Ba2Rh2Zn (space group R-3m), -2.4% biaxial strain in the (0001) plane / PBEsol / average volume per atom 31 Å3/atom
orthorhombic MoS3 (space group Imma), (001) plane strained biaxially by -2% / PBEsol / average volume per atom 18 Å3/atom
α-ZnP2, (001) plane strained biaxially by +2% / PET-OMat-S (machine-learned potential) / average volume per atom 21 Å3/atom; vs measured: unstrained ZnP2 (P41212): volume 19.99 Å³/atom (diffraction)
AuS (space group C2/m), -1.5% biaxial strain in the (100) plane / r2SCAN+D3(BJ) / average volume per atom 21 Å3/atom
trigonal CdAuLaSb2 (space group P3m1) / r2SCAN / average volume per atom 30 Å3/atom
Sr2PdPt (space group R3m) / WC / average volume per atom 32 Å3/atom
trigonal MoPt3Se2Te6 (space group P3m1) / rVV10 / average volume per atom 26 Å3/atom
hexagonal AlNb4C2As (space group P-6m2) / r2SCAN / average volume per atom 15 Å3/atom
ZrTaSnS6 (space group P3m1), at 3 GPa / rVV10 / average volume per atom 21 Å3/atom
rhombohedral CaSrS2 (space group R-3m) / SCAN+rVV10 / average volume per atom 25 Å3/atom
tetragonal Ti4GeSi7 (space group P4mm) / MACE-MPA-0 (machine-learned potential) / average volume per atom 14 Å3/atom
monoclinic Ga2Ag2SeSTe2 (space group C2), (001) plane strained biaxially by +0.5% / MACE-MPA-0 (machine-learned potential) / average volume per atom 28 Å3/atom
ZrGeO4 (space group I41/a), +4.5% biaxial strain in the (001) plane / r2SCAN / average volume per atom 11 Å3/atom; vs measured: unstrained ZrGeO4 (I41/a): volume 10.41 Å³/atom (diffraction)
HfWNb2C4 (space group Pmmm) / optPBE-vdW / average volume per atom 11 Å3/atom
half-Heusler MgLiAs / PBEsol / average volume per atom 19 Å3/atom
trigonal Sn4Hg2Se5Te (space group P3m1) / LDA / average volume per atom 25 Å3/atom